compound; space group; system; method; remark; result; experimental value
cadmium aluminum carbide CdAl2C; P6_3/mmc; -; rMS-RPBEl; -; ΔHf 0.02 eV/atom; -
D019 Fe3Ge; P6_3/mmc; -; HSE; -; mean atomic volume 13.2 Å³ per atom; volume = 12.21 Å³/atom (diffraction)
SrPd2Pb2; P4/nmm; -; optB86b-vdW; -; electronic density of states near the Fermi level (within about 0.2 eV) 0.561 states/eV per atom; -
HfSbTe4; C2; -; r2SCAN+D3(BJ); -; "theoretical density 6.988 g cm⁻³; mean NN distance 2.902 Å; unit-cell edge length a 14.22 Å; cell length b 8.204 Å; c lattice constant 14.95 Å; cell angle beta (conventional cell) 117.9 °"; -
Pt-Al compound Pt3Al5; Cmmm; -; OFR2; doubtful: it includes the strain energy of another functional's geometry; ΔHf -0.74 eV/atom; -
Ni-In-Sn compound Ni3In4Sn; P4mm; +0.75% axial strain in the [110] direction; r²SCAN; doubtful; electronic density of states near the Fermi level (within about 0.2 eV) 0.464 states/eV per atom; -
Ag2HfSO6; Fm-3m; -; PET-OMat-S+D3(BJ) (machine-learned potential); -; lowest optical phonon frequency at Γ (imaginary shown as negative) -140.9 1/cm; -
Br2 I2 Li2 Zn1; P1; +2% axial strain in the [010] direction; SG4; -; "harmonic average of the effective mass of holes over crystal directions 1.086 m_e; strain energy 0.315 meV/atom; uniaxial stress (+ tensile, − compressive) 0.186 GPa"; -
Cl2 H1 K1; I4/mcm; -; r2SCAN+rVV10; -; total energy with respect to the P21/m structure -40.93 meV/atom; -
C1 S2; P4_2/mnm; +2.25% biaxial strain in (001), no Poisson relaxation; vdW-DF; -; "strain energy 1.609 meV/atom; average in-plane stress (tensile positive) 0.384 GPa"; -
C1 Cr3 P1; Cmcm; nonmagnetic calculation; v2-sregTM; -; electronic density of states near the Fermi level (within about 0.4 eV) 1.012 states/eV per atom; -
MnFe14Al; Cmmm; -; GGA-PBEsol; -; ΔHf -0.03 eV/atom; -